Computed values

1. LaCoTeO6 (P6322): r2SCAN shear modulus of elasticity 56 GPa, Young's modulus 150 GPa
2. ordered PtSnSe₀.₅S₀.₅ (P2₁, No. 4): r2SCAN shear modulus of elasticity 64 GPa, Young's modulus 163 GPa
3. Lu₂BC₂ (I4/mmm, No. 139): PBEsol shear modulus of elasticity 67 GPa, Young's modulus 172 GPa
4. Pd₄Zn₂As (P4/mmm, No. 123): r2SCAN shear modulus of elasticity 42 GPa, Young's modulus 115 GPa
5. K3Na2LiAsP17 (P1): r2SCAN shear modulus of elasticity 7 GPa, Young's modulus 19 GPa
6. TiNbRu₂ (Pm-3m, No. 221): r2SCAN shear modulus of elasticity 82 GPa, Young's modulus 222 GPa
7. GeSbSe (Pnna, No. 52): r2SCAN+D4 shear modulus of elasticity 11 GPa, Young's modulus 29 GPa
8. beta-MgMoO4 (C2/m): r2SCAN shear modulus of elasticity 34 GPa, Young's modulus 92 GPa
9. Sc₂Mg₅N (R-3m, No. 166): r2SCAN shear modulus of elasticity 19 GPa, Young's modulus 52 GPa
10. Se₂S (P2/c, No. 13): r2SCAN shear modulus of elasticity 7 GPa, Young's modulus 16 GPa
11. WTe₇O₂₄ (R-3, No. 148): r2SCAN shear modulus of elasticity 115 GPa, Young's modulus 254 GPa
12. CuAu-ordered Ga₀.₅Al₀.₅N (P-4m2, No. 115): r2SCAN shear modulus of elasticity 121 GPa, Young's modulus 304 GPa
13. Ba₃As (C2/m, No. 12): r2SCAN+rVV10 shear modulus of elasticity 6 GPa, Young's modulus 16 GPa
14. aluminum monophosphide (AlP) (P4₂/mnm, No. 136): r2SCAN+rVV10 shear modulus of elasticity 31 GPa, Young's modulus 83 GPa
15. Er2HfS5 (C2/m): r2SCAN+rVV10 shear modulus of elasticity 32 GPa, Young's modulus 79 GPa
16. CsNiO₂ (I-42d, No. 122): r2SCAN+U shear modulus of elasticity 27 GPa, Young's modulus 71 GPa
17. TaWSi₄ (P4/mmm, No. 123): r2SCAN+rVV10 shear modulus of elasticity 187 GPa, Young's modulus 435 GPa
18. AlO(OH) (Cmc21): r2SCAN shear modulus of elasticity 76 GPa, Young's modulus 185 GPa; vs expt.: AlO(OH) (Pmn21): shear modulus 145.2 GPa (single crystal, Brillouin scattering)
19. KTlSe (Pbcm, No. 57): r2SCAN+rVV10 shear modulus of elasticity 10 GPa, Young's modulus 26 GPa
20. indium monoarsenide (InAs) (Pbam, No. 55): r2SCAN+rVV10 shear modulus of elasticity 26 GPa, Young's modulus 68 GPa; vs expt.: InAs (F-43m): shear modulus 29.5 GPa (isotropic average of measured elastic constants), Young's modulus 74 GPa
21. Sc₂Ni₆Ga (C2/m, No. 12): r2SCAN shear modulus of elasticity 50 GPa, Young's modulus 136 GPa
22. Cu₂MgHfO₄ (P2/m, No. 10): r2SCAN shear modulus of elasticity 49 GPa, Young's modulus 132 GPa
23. CaPb₅ (Cmmm, No. 65): r2SCAN shear modulus of elasticity 9 GPa, Young's modulus 26 GPa
24. Cs2PbSnBi2 (P212121): r2SCAN shear modulus of elasticity 4 GPa, Young's modulus 11 GPa
25. ordered Zr₀.₅Ti₀.₅Ir₂Zn (P4/mmm, No. 123): r2SCAN shear modulus of elasticity 104 GPa, Young's modulus 271 GPa
26. Be₄MoO₇ (P6₃mc, No. 186): r2SCAN shear modulus of elasticity 119 GPa, Young's modulus 300 GPa
27. Cr₆AlSi₂B₆ (Cmmm, No. 65): PBEsol shear modulus of elasticity 173 GPa, Young's modulus 428 GPa
28. LaRu₂RhB₂ (Cmmm, No. 65): r2SCAN shear modulus of elasticity 109 GPa, Young's modulus 279 GPa
29. NH₄GeBO₄ (Pna2₁, No. 33): r2SCAN shear modulus of elasticity 47 GPa, Young's modulus 116 GPa
30. MnCrVO6 (P21): r2SCAN+U shear modulus of elasticity 92 GPa, Young's modulus 238 GPa
31. MgGeAsP (I2₁2₁2₁, No. 24): r2SCAN shear modulus of elasticity 32 GPa, Young's modulus 83 GPa
32. Ti₁₀O₁₃N₃ (Cm, No. 8): r2SCAN shear modulus of elasticity 102 GPa, Young's modulus 260 GPa